{"compound": "Cd₂As₃I", "space_group": "C2/c", "method": "HSE06@PBE", "calculated smallest direct gap [eV]": 1.640}
{"compound": "GaP", "space_group": "R-3m", "system": "+2% biaxial strain in the (11-20) plane", "measured": "unstrained GaP (F-43m): smallest direct gap = 2.78 eV (298 K, at zone centre)", "method": "r2SCAN+D4", "calculated smallest direct gap [eV]": 1.515}
{"compound": "Mg₂Cd₃S₄Te", "space_group": "I-4m2", "method": "DFT-HSE06", "calculated smallest direct gap [eV]": 1.974}
{"compound": "ordered MoS₁.₅Se₀.₅", "space_group": "P2₁/m", "system": "+2.4% biaxial strain parallel to (001)", "method": "GFN1-xTB (tight binding)", "remark": "doubtful: it relaxed to a cell whose proportions differ from the given one's by over 8%", "calculated smallest direct gap [eV]": 1.064}
{"compound": "Pb₂Bi₂Se₅", "space_group": "P-3m1", "method": "GW (G0W0@PBE)", "calculated smallest direct gap [eV]": 0.597}
{"compound": "KLiH₂S₂", "space_group": "P-4m2", "system": "4 GPa", "method": "GW (G0W0@LDA)", "calculated smallest direct gap [eV]": 5.009}
{"compound": "SnSiO4", "space_group": "Cmmm", "system": "+1% biaxial strain in the (010) plane", "method": "DFT-PBE", "calculated smallest direct gap [eV]": 1.647}
{"compound": "InB2N3", "system": "sheet, +0.75% uniaxial strain in its plane, at right angles to a shortest lattice vector", "method": "DFT-HSE06", "calculated smallest direct gap [eV]": 4.368}
{"compound": "KI", "space_group": "P6₃/mmc", "system": "2 GPa", "measured": "KI (rocksalt, Fm-3m) at ambient pressure: band gap = 6.2 eV", "method": "HSE06@PBE", "calculated smallest direct gap [eV]": 4.949}
{"compound": "Mg₂Hg₂Se₃Te", "space_group": "Pm", "system": "fixed Cd₂Hg₂Se₃Te cell", "method": "HSEsol", "calculated smallest direct gap [eV]": 0.810}
{"compound": "MgCdSSe", "space_group": "P3m1", "method": "HSE06@PBE", "calculated smallest direct gap [eV]": 2.660}
{"compound": "SnGeSi₂O₈", "space_group": "Cmmm", "system": "(001)-plane biaxial strain: +1.6%, cell clamped out of plane", "method": "HSE03", "calculated smallest direct gap [eV]": 3.394}
{"compound": "CdMg₃SeTe₃", "space_group": "Pmm2", "method": "DFT-HSE06", "calculated smallest direct gap [eV]": 2.584}
{"compound": "Sr₂HfSnO₆", "space_group": "C2/m", "system": "-1% biaxial strain parallel to (001)", "method": "DFT-PBE", "calculated smallest direct gap [eV]": 4.034}
{"compound": "TiSnS₄", "space_group": "P-3m1", "system": "+2.4% biaxial strain parallel to (0001)", "method": "GW (G0W0@PBE)", "calculated smallest direct gap [eV]": 1.364}
{"compound": "3C-SiC", "space_group": "F-43m", "measured": "smallest direct gap = 6.0 eV (3C, 298 K)", "method": "DFT-HSE06", "calculated smallest direct gap [eV]": 5.720}
{"compound": "Pb₃ZrTi₂O₉", "space_group": "Cm", "method": "HSEsol", "calculated smallest direct gap [eV]": 3.841}
{"compound": "M'-type YTaO₄", "system": "uniaxial [010] strain of +1%", "measured": "unstrained YTaO4 (C2/c): band gap = 5.0 eV (transmittance)", "method": "HSE06@PBE", "calculated smallest direct gap [eV]": 6.319}
{"compound": "Mg3PAs", "space_group": "Cmme", "system": "-1.2% uniaxial strain along [001]", "method": "DFT-PBEsol", "calculated smallest direct gap [eV]": 0.611}
{"compound": "HfGe2SiO8", "space_group": "Pm", "system": "on the lattice of HfSn2SiO8", "method": "PBE0@PBE", "calculated smallest direct gap [eV]": 3.083}
{"compound": "ScCu₂InO₄", "space_group": "P-3m1", "method": "mBJ", "calculated smallest direct gap [eV]": 1.980}
{"compound": "PbZnS2", "space_group": "R3m", "method": "HSE06@PBE", "calculated smallest direct gap [eV]": 2.238}
{"compound": "In₂GaAlN₄", "space_group": "P3m1", "system": "-0.8% biaxial strain parallel to (0001)", "method": "DFT-PBEsol", "calculated smallest direct gap [eV]": 0.433}
{"compound": "RbGa₃", "space_group": "I-4m2", "system": "+2.4% biaxial strain parallel to (100)", "method": "HSE06@PBE", "remark": "doubtful: the k-points may have missed a band edge, or a crossing of bands", "calculated smallest direct gap [eV]": 0.574}
{"compound": "Al₂AsPO₈", "space_group": "I-4", "system": "(001)-plane biaxial strain: +2.4%, cell clamped out of plane", "method": "HSE06@PBE", "calculated smallest direct gap [eV]": 6.557}
{"compound": "PbSrSb4O12", "space_group": "P-31m", "method": "vdW-DF-C09", "calculated smallest direct gap [eV]": 2.865}
{"compound": "ordered In₀.₅Al₀.₅N", "space_group": "P-6m2", "measured": "In0.5Al0.5N (alloy, wurtzite, P63mc): optical gap = 2.56 eV (film, sputtered on sapphire, degenerate n-type 10^20-10^21 cm-3, Burstein-Moss shifted)", "method": "HSE06@PBE", "calculated smallest direct gap [eV]": 2.381}
{"compound": "Zr₂SnTiO₈", "space_group": "I-42m", "method": "DFT-HSE06", "calculated smallest direct gap [eV]": 3.647}
{"compound": "InAl2PAs2", "space_group": "I-4m2", "system": "at 0.5 GPa", "method": "HSE06@PBE", "calculated smallest direct gap [eV]": 2.021}
{"compound": "CdCl₂", "space_group": "R-3m", "measured": "band gap = 6.4 eV (single crystal, near-normal-incidence reflectance)", "method": "LAK", "calculated smallest direct gap [eV]": 4.505}
{"compound": "SnMoS₄", "space_group": "P-6m2", "method": "DFT-PBEsol", "remark": "doubtful: the gap is so narrow that the bands may be crossed or inverted", "calculated smallest direct gap [eV]": 1.159}
{"compound": "ordered Si₀.₅Ge₀.₅", "space_group": "R-3m", "method": "DFT (LDA)", "calculated smallest direct gap [eV]": 0.892}